{"compound": "Ta2MoOs", "space_group": "Fm-3m", "method": "SevenNet-l3i5 (machine-learned potential)", "volume [Å³ per atom]": 16}
{"compound": "monoclinic yttrium silver tin telluride YAgSnTe₃", "space_group": "#11", "method": "PET-OMAD-S (machine-learned potential)", "enthalpy of formation [eV/atom]": -0.7}
{"compound": "Ba2In2O5", "space_group": "Ima2", "system": "P substituting for O (site 2 of 3), 1 in 20", "method": "DFT (r2SCAN)", "computed max. energy gap near EF [eV]": 0.789, "computed highest occupied to lowest unoccupied eigenvalue gap [eV]": 0.789, "measured": "Ba2In2O5 (Ima2): optical gap 2.94 eV (at an unstated temperature, by diffuse reflectance spectroscopy, on a polycrystal)"}
{"compound": "triclinic zinc bismuth vanadium oxide Zn₂BiVO₆", "space_group": "#2", "system": "Cd on the Bi site, 1-in-4 replacement", "method": "vdW-DF-cx", "net magnetic moment of the simulation cell (spin only) [μ_B]": 0.999, "maximum site-projected spin moment [μ_B]": 0.664}
{"compound": "rhombohedral magnesium indium vanadium oxide Mg₂InVO₆", "space_group": "#146", "system": "neutral vanadium-on-In antisite, 40-atom supercell, elemental reference states", "method": "DFT (PBEsol)", "E_form [eV]": -2.4}
{"compound": "trigonal palladium platinum nickel germanide PdPt₂NiGe₂", "space_group": "#156", "system": "Cu on the Pt site (next to 4 Ge, 3 Pd and 3 Pt), 1-in-12 replacement", "method": "DFT (r2SCAN)", "mean density of states in a window of roughly ±0.4 eV centred on EF [states/eV per atom]": 0.334}
{"compound": "monoclinic barium zinc germanide Ba₃Zn₄Ge₂", "space_group": "#12", "method": "DFT (r2SCAN)", "mean density of states in a window of roughly ±0.2 eV centred on EF [states/eV per atom]": 0.545}
{"compound": "orthorhombic strontium iron cobalt nitride Sr₂FeCoN₄", "space_group": "#36", "method": "DFT (PBEsol)", "volume [Å³ per atom]": 14}